[PET-OMat-S (machine-learned potential)] TaNb3Pt2Si4 in Cm: lowest zone-centre optic mode frequency (negative when imaginary) = 26.82 cm-1
[GGA-PBEsol] 9R-BaRuO3 in R-3m, +2% biaxial strain in the (0001) plane, other dimensions held: density of states N(E) averaged over approximately EF ± 0.4 eV = 0.606 states/eV per atom, strain-induced change in total energy = 7.884 meV/atom, average in-plane stress (tensile positive) = 4.897 GPa
[r²SCAN+D3(BJ)] hexagonal InSeBr in P63mc (remark: doubtful: the cell is unstable against strain in DFT): elastic constant C44 = 6.00 GPa, νH = 0.334
[HISS] C4H6Cl10Ge4 in P-1, +1% uniaxial strain along [010], other dimensions held: computed smallest direct gap = 6.019 eV
[GGA-PBEsol] tetragonal Nb3Pt5 in P4/mmm: density of states N(E) averaged over approximately EF ± 0.2 eV = 0.638 states/eV per atom, polycrystalline shear modulus in the Voigt-Reuss-Hill approximation = 114.9 GPa, Hill Young's modulus EH = 299.6 GPa, elastic constant C11 = 441.6 GPa, elastic constant C12 = 113.9 GPa, elastic constant C13 = 193.0 GPa
[DFT-LDA] W2MoS2Se2Te2 in P3m1: onset of the high-absorption region (α ≥ 10/μm) = 1.648 eV, optical reflectance for 589 nm light = 38.48 %, index of refraction at 589 nm = 4.084, extinction coefficient at 589 nm = 0.841, index of refraction at 193 nm = 1.810, extinction coefficient at 193 nm = 2.157
[HSE] monoclinic Sr2VNbO6 in C2/m, spins alternating (001) planes (remark: doubtful): computed band gap = 1.09 eV
[r²SCAN] Rh3AgCu2Al2 in Pmmm: ΔHf = -0.46 eV atom⁻¹
[Tersoff (force field)] ST12 Ge, -1.5% biaxial strain in the (100) plane: atomic volume = 21.3 Å³/atom [expt.: unstrained Ge (P43212): volume = 20.45 Å³/atom (diffraction)]
[PET-OMat-S (machine-learned potential)] HfPdMn in I4mm (remark: not the ground state; without LO-TO splitting): maximum zone-center phonon frequency (no LO-TO splitting) = 197 cm-1
[BEEF-vdW] trigonal V3Mo2Cr4 in P-3m1, at 20 GPa: atomic volume = 12.2 Å³/atom
[GGA-PBEsol] rhombohedral Tl3WO3F3 in R3, at 8 GPa: atomic volume = 15.6 Å³/atom